With rSCAN, we obtain for a substitutional Na impurity at the La site in B2 LaHg (on 1 of 16 sublattice sites) (remark: doubtful) a DOS near EF (about ±0.4 eV) of 1.006 states/eV per atom.
With vdW-DF2, we obtain for a 2D form of graphite (carbon) [P63/mmc] (thickness of 4 layers) a work function φ of 4.5 eV. When C (graphene, P63/mmc) is measured, the work function is 4.6 eV (monolayer).